* AlB2-type MnB2 (space group P6/mmm): hybrid DFT (HSE06) length of lattice vector a 3.030 Å, c 3.126 Å [measured: a = 3.009, c = 3.039 Å]
* cubic BaTiO3 (space group Pm-3m): r²SCAN+D3 B_0 185 GPa [measured: bulk modulus 200 GPa (cubic perovskite)]
* Al1 Cl3 (space group C2/m): r²SCAN-L heat of formation -1.72 eV atom⁻¹ [measured: formation enthalpy -704.3 kJ/mol (298.15 K, evaluated thermochemical table)]
* B3 H1 Li1 Na1 O8 Si1 (space group P21/c): BLYP V/N 10.5 Å3/atom [measured: volume 9.90 Å³/atom (298 K, diffraction)]